{"compound": "PbHg4Te5", "space_group": "I-4m2", "method": "r2SCAN meta-GGA", "remark": "doubtful: the gap is so narrow that the bands may be inverted", "hole effective mass mh* harmonically averaged over directions [m_e]": 0.131}
{"compound": "Pb2OF2", "space_group": "P42/nmc", "method": "DFT (PBEsol)", "remark": "doubtful", "hole effective mass mh* harmonically averaged over directions [m_e]": 2.973}
{"compound": "MgHg₂S₃", "space_group": "Cc", "method": "r2SCAN meta-GGA", "cell volume per atom [Å³ per atom]": 25}
{"compound": "MgHg₃Se₃Te", "space_group": "P3m1", "method": "r2SCAN meta-GGA", "cell volume per atom [Å³ per atom]": 30}
{"compound": "Zn₅S₂Se₂Te", "space_group": "C2/m", "method": "DFT (PBEsol)", "minimum optical phonon frequency ω_min at the Γ point (imaginary modes negative) [1/cm]": -48.10}
{"compound": "WSn₂O₆", "space_group": "P4₂/mnm", "method": "HLE17", "index of refraction n for 589 nm light": 1.312, "index of refraction n for 193 nm light": 1.764, "193 nm extinction coefficient": 0.980}
{"compound": "Ba2SrCu3As3", "space_group": "R32", "system": "+0.5% uniaxial strain along [11-20]", "method": "HSE06 hybrid DFT", "remark": "doubtful", "computed band gap Eg [eV]": 0.4}
{"compound": "LuAgCuAl", "space_group": "F-43m", "method": "PET-OMat-S (machine-learned potential)", "arithmetic mean of the Voigt and Reuss shear moduli [GPa]": 23.76, "polycrystalline Young's modulus (Hill) [GPa]": 65.66, "elastic constant C11 [GPa]": 115.3, "elastic constant C12 [GPa]": 81.46, "elastic constant C44 [GPa]": 29.82, "Poisson's ratio (Voigt–Reuss–Hill average)": 0.382}
{"compound": "Cr₃Zn₃O₈", "space_group": "R3̄m", "system": "up-up-down spin configuration", "method": "MS1", "maximum atom-resolved spin moment [μB]": 2.626, "relative energy (ferromagnetic start = 0) [meV per Cr atom]": 23.15}
{"compound": "GaAl₄As₅", "space_group": "I4̄m2", "system": "+2% axial strain along [110] at fixed cross-section", "method": "r2SCAN meta-GGA", "hole effective mass mh* harmonically averaged over directions [m_e]": 0.243, "strain energy per atom [meV/atom]": 3.251, "σ (uniaxial, tension positive) [GPa]": 2.306}
{"compound": "ZnNbF₆", "space_group": "Fm3̄m", "system": "under biaxial strain of -0.5% in the (001) plane", "method": "r2SCAN meta-GGA", "remark": "doubtful: the average over energy may be far from the value at the Fermi level itself, and can even change the other way", "mean density of states in a window of roughly ±0.2 eV centred on EF [states/eV per atom]": 1.855}
{"compound": "Na₂Ba₂UO₂S₄", "space_group": "P1̄", "system": "under biaxial strain of +1.5% in the (001) plane", "method": "r2SCAN meta-GGA", "total (electronic + ionic) dielectric constant": 12}
{"compound": "CdCoAl₄O₈", "space_group": "F4̄3m", "method": "r2SCAN meta-GGA", "net spin moment [μ_B/atom]": 0.2}
{"compound": "Rb₂SI₄", "space_group": "I4/mmm", "method": "rSCAN", "ΔHf [eV/atom]": -1.0}
{"compound": "C₈H₁₀N₂O₆", "space_group": "P1", "method": "r2SCAN+D3(BJ)", "distance from H to its farthest first-shell neighbor [angstrom]": 1.097}
{"compound": "Sc₂CrNi₉", "space_group": "P4/mmm", "method": "PBEsol+DMFT", "maximum long-time d-shell magnetic moment in the paramagnetic phase [μB]": 1.671, "largest instantaneous d-shell magnetic moment [μB]": 2.608, "quasiparticle mass enhancement 1/Z": 2.305}
{"compound": "BaVS₃", "space_group": "Pm3̄m", "method": "mBEEF", "remark": "doubtful", "maximum atom-resolved spin moment [μB]": 1.423}
{"compound": "Pd₄GeSi", "space_group": "P4/mmm", "method": "MS-B86bl", "remark": "doubtful: it includes the strain energy of another functional's geometry", "ΔHf [eV/atom]": -0.6}
{"compound": "Ta₂Ni₂Al", "space_group": "P4/mbm", "method": "EAM (force field)", "elastic constant C44 [GPa]": 99.97, "Poisson's ratio (Voigt–Reuss–Hill average)": 0.341, "longitudinal acoustic velocity (polycrystalline average) [km/s]": 5.021, "transverse wave speed cT in a polycrystalline solid [km/s]": 2.465, "Debye temperature from elastic constants [K]": 335.4}
{"compound": "Ti₂Sn", "space_group": "P6₃/mmc", "method": "BEEF-vdW", "remark": "doubtful: it includes the strain energy of another functional's geometry", "ΔHf [eV/atom]": -0.3}
{"compound": "TiAl2", "space_group": "I41/amd", "method": "TASK", "mean density of states in a window of roughly ±0.4 eV centred on EF [states/eV per atom]": 0.384}
{"compound": "CoPt₂Ni₅", "space_group": "I4/mmm", "system": "+1.5% axial strain in the [001] direction", "method": "DFT (PBEsol)", "mean density of states in a window of roughly ±0.2 eV centred on EF [states/eV per atom]": 1.389, "electron spin polarization in an energy window around EF [%]": -68.40, "maximum atom-resolved spin moment [μB]": 1.856, "strain energy per atom [meV/atom]": 1.161, "σ (uniaxial, tension positive) [GPa]": 2.063}
{"compound": "TiMn2Fe5", "space_group": "I4/mmm", "system": "+1.5% biaxial strain in the (001) plane", "method": "PBEsol+DMFT", "maximum long-time d-shell magnetic moment in the paramagnetic phase [μB]": 3.065, "largest instantaneous d-shell magnetic moment [μB]": 3.375}
{"compound": "Pt2NiRu3", "space_group": "R3m", "method": "HSE06 hybrid DFT", "ΔHf [eV/atom]": 0.7}
{"compound": "V2MoS4Se2", "space_group": "P-6m2", "system": "on the lattice of W2MoS4Se2", "method": "DFT-LDA", "mean density of states in a window of roughly ±0.2 eV centred on EF [states/eV per atom]": 0.535, "electron spin polarization in an energy window around EF [%]": -29.28, "maximum atom-resolved spin moment [μB]": 0.634}
{"compound": "RuCo₂Ni", "space_group": "Cm", "system": "under +0.75% shear between [100] and [010]", "method": "PET-OMat-S (machine-learned potential)", "strain energy per atom [meV/atom]": 0.182, "shear stress τ [GPa]": 0.628}
{"compound": "rock-salt YS", "expt.": "C44 30 GPa, Poisson's ratio 0.284 (NaCl type, polycrystal), longitudinal speed of sound 5.794 km/s (single crystal, isotropic average of ultrasonic single-crystal elastic constants), transverse speed of sound 3.18 km/s (from the elastic constants, on a single crystal), Debye temperature 370 K (from elastic constants, calculated from measured sound velocities, sound velocity)", "method": "AM05", "elastic constant C44 [GPa]": 23.74, "Poisson's ratio (Voigt–Reuss–Hill average)": 0.297, "longitudinal acoustic velocity (polycrystalline average) [km/s]": 5.786, "transverse wave speed cT in a polycrystalline solid [km/s]": 3.107, "Debye temperature from elastic constants [K]": 378.1}
{"compound": "MoAl₅", "space_group": "R3̄c", "method": "OFR2", "mean density of states in a window of roughly ±0.4 eV centred on EF [states/eV per atom]": 0.268}
{"compound": "K₄HgP₂", "space_group": "R3̄m", "system": "under biaxial strain of +1% in the (112̄0) plane", "method": "DFT-LDA", "strain energy per atom [meV/atom]": 0.916, "mean in-plane normal stress in the tension-positive convention [GPa]": 0.438}
{"compound": "Ga₃NP₂", "space_group": "P3m1", "method": "WC", "ΔHf [eV/atom]": -0.2}
{"compound": "NbPd₆Cu", "space_group": "Cmmm", "system": "Cmmm ordering", "method": "r2SCAN meta-GGA", "mean density of states in a window of roughly ±0.4 eV centred on EF [states/eV per atom]": 0.732, "energy relative to the ordered P4/mmm structure [meV/atom]": 30.16}
{"compound": "NpN", "space_group": "P6₃mc", "method": "r2SCAN meta-GGA", "remark": "doubtful; without LO-TO splitting", "maximum zone-center phonon frequency (no LO-TO splitting) [1/cm]": 411}